| Compound | Symmetry | Case | Functional | Remark | Atomic volume [A^3/atom] | experiment |
|---|---|---|---|---|---|---|
| orthorhombic argentic fluoride | - | - | LDA | - | 13 | volume 13.59 Å³/atom (diffraction) |
| AgAu<sub>3</sub>Sb | #10 | - | LDA | - | 20 | - |
| ordered MoS<sub>0.5</sub>Se<sub>1.5</sub> | #187 | - | GFN1-xTB (tight binding) | doubtful: it relaxed to a cell whose proportions differ from the given one's by over 8% | 20 | - |
| YAl2N3 | Immm | - | LDA | - | 10 | - |
| FeMnNi<sub>6</sub> | #123 | -1.5% equibiaxial strain in (110) | MEAM (force field) | - | 11 | - |
| NiRu<sub>3</sub>Y<sub>2</sub> | #166 | +1% equibiaxial strain in (11-20) | PET-OMAD-S (machine-learned potential) | - | 17 | - |
| titanium(IV) oxide (TiO<sub>2</sub>) | #152 | +0.75% [0001] uniaxial strain | MACE-MPA-0 (machine-learned potential) | - | 20 | unstrained TiO2 (P42/mnm): volume 10.41 Å³/atom (diffraction) |
| In5BN6 | Cm | - | SevenNet-l3i5 (machine-learned potential) | - | 14 | - |
| ordered SnS<sub>1.75</sub>Te<sub>0.25</sub> | #160 | -1% equibiaxial strain in (0001) | SevenNet-l3i5 (machine-learned potential) | - | 25 | - |
| In3GaS4 | I422 | at 0.5 GPa | r²SCAN | - | 24 | - |
| I<sub>2</sub>P<sub>2</sub>PbSb<sub>2</sub> | #160 | - | PET-MAD-S 1.6 (machine-learned potential) | - | 29 | - |
| PbS<sub>4</sub>Sc<sub>2</sub> | #62 | - | PET-MAD-S 1.6 (machine-learned potential) | - | 22 | volume 21.40 Å³/atom (diffraction) |
| B2 CdSc | #221 | - | SevenNet-l3i5 (machine-learned potential) | - | 22 | - |
| O<sub>9</sub>Sr<sub>3</sub>Ti<sub>2</sub>Zr | #123 | +1% equibiaxial strain in (110) | PBEsol | - | 13 | - |
| dichromium pentafluoride (Cr<sub>2</sub>F<sub>5</sub>) | #15 | - | PBE | - | 13 | volume 12.87 Å³/atom (diffraction) |
| AlGa<sub>2</sub>N<sub>3</sub> | #156 | - | PBEsol | - | 11 | - |